[PBEsol+D3(BJ)] InTe in C2/m, monoclinic: ΔEf = -0.3 eV per atom; vs experiment: InTe (I4/mcm): formation enthalpy = -71.2 kJ/mol (298.15 K, direct synthesis in a calorimetric bomb)
[LDA] Ir3CoHf4Sb4 in P-43m, cubic: ΔEf = -0.9 eV per atom
[LDA] Ti2W2CN in I-4m2: ΔEf = -0.8 eV per atom
[LDA] ZnAgLa2Sb4 in P-4m2, tetragonal: ΔEf = -0.7 eV per atom
[PBE] ordered Sc0.6In0.2Ga0.2N in R3m, rhombohedral: ΔEf = -1.0 eV per atom
[r²SCAN] PbNa in R-3m, rhombohedral: ΔEf = -0.2 eV per atom; vs experiment: PbNa (I41/acd): formation enthalpy = -45.9 kJ/mol (298 K)
[r²SCAN] GeSe2O6 in P21/c, monoclinic: ΔEf = -1.2 eV per atom
[LDA] In2ScYN4 in R-3m, rhombohedral (remark: doubtful: it includes the strain energy of another functional's geometry): ΔEf = -1.3 eV per atom
[PBE] MgLi2I4 in P-42m, tetragonal: ΔEf = -1.3 eV per atom
[PBE] HgCaGeSe3 in P-6, hexagonal: ΔEf = -0.6 eV per atom
[PBE+D3(BJ)] ordered W0.25Mo0.75S2 in Imm2, orthorhombic: ΔEf = -1.0 eV per atom
[PET-OMat-S (machine-learned potential)] Ni3PSn2Cl in R3m: ΔEf = -0.3 eV per atom
[WC] BiTaSe4 in P-6m2 (remark: doubtful: it includes the strain energy of another functional's geometry): ΔEf = -0.3 eV per atom
[r²SCAN] HfTaTi6Si8 in Pmm2: ΔEf = -0.5 eV per atom
[PBE+U] Ta2CoBa3O9 in C2/m, monoclinic: ΔEf = -3.2 eV per atom
[revPBE] PbGa2ZrO6 in R32 (remark: doubtful: it includes the strain energy of another functional's geometry): ΔEf = -1.7 eV per atom